Computed values

orthorhombic molybdenum trioxide | revPBE+D3 (remark: D3 may have made this false) | enthalpy of formation: -1.8 eV/atom [measured: formation enthalpy -745.3 kJ/mol (298 K, Kubaschewski thermochemical tables)]
RhAs3 (Im-3) | r²SCAN+rVV10 | volume: 19 Å3/atom [measured: volume 18.86 Å³/atom (diffraction)]
crednerite MnCuO2 | r²SCAN+D4 (remark: in its own antiferromagnetic order) | magnetization M: 0.0 μ_B/atom
Pb3Bi(PO4)3 (Cc) | MS2 | calculated min. direct gap: 3.95 eV